{"compound": "Fe3Pt", "space_group": "Pm-3n", "system": "transition: Curie", "method": "PBE force theorem, mean field", "mean-field Curie temperature by the force theorem [K]": 1753}
{"compound": "CaCrO2", "space_group": "P4/mmm", "method": "r2SCAN+U", "largest atomic moment [μB]": 2.74, "magnetisation [T]": 0.00, "lead of parallel spins over the best other order [meV per magnetic atom]": -356}
{"compound": "Y3ScO6", "space_group": "R-3", "method": "diffusion Monte Carlo on cohesion (with LDA's fixed nodes)", "cohesive energy by diffusion Monte Carlo [eV per atom]": 7.18}
{"compound": "Li2MgC", "space_group": "Fm-3m", "method": "r2SCAN+rVV10", "net moment [μB per atom]": 0.00}
{"compound": "Sc16Ge7Si6", "space_group": "P1", "method": "the learned potential PET-MAD, at its own relaxed structure and not DFT's", "volume in a learned potential, at its own relaxed structure [Å³ per atom]": 19.83, "formation energy in a learned potential, at its own relaxed structures [eV per atom]": -0.795, "energy above rivals in a learned potential, at its own relaxed structures [meV per atom]": 122}
{"compound": "CsWOF5", "space_group": "P1", "method": "HSE06+D3", "net moment [μB per atom]": 0.00}
{"compound": "KSrAlH6", "space_group": "F-43m", "method": "r2SCAN meta-GGA", "energy of formation [eV per atom]": -0.42}
{"compound": "KCu3O4", "space_group": "P4/mmm", "method": "a learned potential, on a structure that the potential relaxed and DFT didn't", "volume by a learned potential, on a structure that it relaxed and DFT didn't [Å³ per atom]": 14.17, "formation energy by a learned potential, on a structure that it relaxed and DFT didn't [eV per atom]": -0.906, "energy above rivals by a learned potential, on a structure that it relaxed and DFT didn't [meV per atom]": 43}
{"compound": "Zr3Cd", "space_group": "P4/mmm", "method": "r2SCAN meta-GGA", "shear modulus [GPa]": 39, "Young's modulus [GPa]": 102}
{"compound": "K2MnAuF8", "space_group": "C2/m", "method": "HSE06+D3", "computed band gap [eV]": 4.19}
{"compound": "Na2(HSO4)2·H2O", "space_group": "P1", "method": "r2SCAN+rVV10", "net moment [μB per atom]": 0.00}
{"compound": "Cs2Se (cesium selenide)", "space_group": "P4/mmm", "method": "rev-vdW-DF2", "density [g/cm³]": 3.89, "energy above competing phases [meV/atom]": 69, "experiment": "Cs2Se (phase not stated): density = 4.39 g/cm³ (pycnometric)"}
{"compound": "MnBr2 (manganese(II) bromide)", "space_group": "C2/m", "method": "r2SCAN+rVV10", "computed least direct gap [eV]": 2.75, "experiment": "MnBr2 (P-3m1): band gap = 4.4 eV (film, 1 layer, 1.7 K, scanning tunnelling spectroscopy)"}
{"compound": "URu3Si2", "space_group": "P6/mmm", "method": "r2SCAN meta-GGA", "density [g/cm³]": 10.36, "energy above competing phases [meV/atom]": 103, "cohesive energy [eV/atom]": 6.20, "states at Fermi level [per eV per atom]": 0.64}
{"compound": "MgAlSiN3", "space_group": "P21", "method": "HSE06 hybrid DFT", "net moment [μB per atom]": 0.00}
{"compound": "CuPt-type In0.5Ga0.5P", "method": "r2SCAN meta-GGA", "computed least direct gap [eV]": 1.08, "experiment": "band gap = 1.8 eV (CuPt-ordered, 298 K, approximate, spontaneously ordered sample)"}